First-principles data

We ran PBEsol+D3(BJ) on trigonal tellurium in P3121 (under biaxial strain of +2% in the (0001) plane, other dimensions fixed) and found that its softest optical mode frequency at q = 0 (negative if unstable) is 80.46 cm-1. When LiAg3Ir2O6 in C2/m (-2% uniaxial deformation along [010]) is calculated with PBE, the net magnetization is 0.17 μB/atom. When manganese(II) telluride in P63/mmc is calculated with PBE+rVV10L, the Fermi velocity averaged over the Fermi surface is 3.282 10⁵ m/s and the largest single-site spin moment (m_max) is 3.701 Bohr magnetons. Measurements on it find an ordered moment of 4.62 μB (for Mn, at 2 K, by neutron diffraction, on a single crystal). We ran PET-OMAD-S (machine-learned potential) on MgCd3O4 in P3m1 (+1% uniaxial strain along [0001]) and found that its total energy per atom referenced to zero strain is 0.334 meV atom⁻¹ and its σ_uniaxial (tensile > 0) is 0.740 GPa. When δ-gallium(II) selenide in P63mc ((0001) plane strained biaxially by +1.5%) is calculated with MACE-MPA-0+D3(BJ) (machine-learned potential), the V/N is 25.2 Å^3/atom. When unstrained GaSe (P63mc) is measured, the volume is 24.41 Å³/atom (diffraction). When silver tetrafluoroaurate in I4/mcm is calculated with PBE+D3(BJ), the effective mass of electrons is 1.53 mₑ. When copper aluminum telluride in R3m is calculated with PET-MAD-S 1.6 (machine-learned potential), the bulk modulus K is 51 GPa. We ran PBE on FeNi2 in Cmmm and found that its crystal density is 8.576 g cm⁻³, its average nearest-neighbor distance is 2.500 Å, its lattice parameter a is 3.535 Å, its b is 10.67 Å and its lattice constant c is 3.558 Å. When FeNi2 (awaruite, Pm-3m) is measured, the density is 8.1 g/cm³ (natural mineral, specific gravity, minor Co, S and SiO2). We ran LDA on tantalum digermanide in I4/mmm (+3% uniaxial deformation along [100]) and found that its near-Fermi-level density of states (DOS, window half-width ≈ 0.2 eV) is 0.265 states/eV per atom, its Fermi velocity averaged over the Fermi surface is 8.008 10⁵ m/s, its total energy per atom referenced to zero strain is 8.739 meV atom⁻¹ and its σ_uniaxial (tensile > 0) is 5.645 GPa. When Hf3P2S3 in P-62m is calculated with PW91, the calculated band gap is 0.00 eV. When NbZrO4 in P4/nbm is calculated with MACE-MPA-0 (machine-learned potential), the softest optical mode frequency at q = 0 (negative if unstable) is 64.87 cm-1. We ran RPBE on rhombohedral germanium monoselenide in R3m (remark: doubtful: it relaxed to a cell whose proportions differ from the given one's by over 8%) and found that its V/N is 25.1 Å^3/atom. Experiment gives GeSe (Pnma) a volume of 22.57 Å³/atom (diffraction). We ran PBEsol on AuCuO2 in R-3m (in the unit cell of LaCuO2) and found that its near-Fermi-level density of states (DOS, window half-width ≈ 0.2 eV) is 0.676 states/eV per atom and its Fermi velocity averaged over the Fermi surface is 2.795 10⁵ m/s. When tin carbide in Imm2 is calculated with LDA, the V/N is 17.4 Å^3/atom. We ran GFN1-xTB (tight binding) on cubic aluminium phosphide and found that its G_VRH is 37.89 GPa, its Young's modulus (Voigt–Reuss–Hill average) is 96.13 GPa, its C11 is 102.5 GPa, its C12 is 52.64 GPa, its C44 is 50.14 GPa and its Voigt-Reuss-Hill Poisson ratio ν_VRH is 0.269. When ZrTi3N4 in C2/m (+3% biaxial strain in the (010) plane, other dimensions held) is calculated with GFN1-xTB (tight binding), the total energy per atom referenced to zero strain is 27.59 meV atom⁻¹ and the mean in-plane stress σ_∥ (positive = tensile) is 14.08 GPa. We ran PBEsol on RuCuAl4 in P4/mmm ((110) plane strained biaxially by +1.5%) and found that its V/N is 16.6 Å^3/atom. We ran WC on Fe3Al in Fm-3m and found that its net magnetization is 1.43 μB/atom. Experimentally, Fe3Al (Fm-3m) has a saturation moment per atom of 1.3 μB. We ran PBE on Ti5CN4 in I4/m and found that its D(E_F) is 0.377 states/eV per atom. When TiBi in Fm-3m is calculated with PBEsol (remark: without LO-TO splitting), the maximum zone-center phonon frequency (no LO-TO splitting) is 216 cm-1. We ran LDA on ordered InSe0.75S0.25 in P3m1 (remark: doubtful: the gap is so narrow that the bands may be inverted) and found that its orientationally averaged effective hole mass (harmonic average) is 0.093 mₑ. When TaNbO5 in I4mm is calculated with SevenNet-0 (machine-learned potential), the formation energy per atom is -2.62 eV per atom. When WSSe in P3m1 (on the lattice of GeSSe) is calculated with WC, the near-Fermi-level density of states (DOS, window half-width ≈ 0.2 eV) is 0.397 states/eV per atom and the Fermi velocity averaged over the Fermi surface is 2.694 10⁵ m/s. We ran r2SCAN+rVV10 on GaBP2 in P-6m2 (remark: doubtful) and found that its orientationally averaged effective hole mass (harmonic average) is 0.629 mₑ.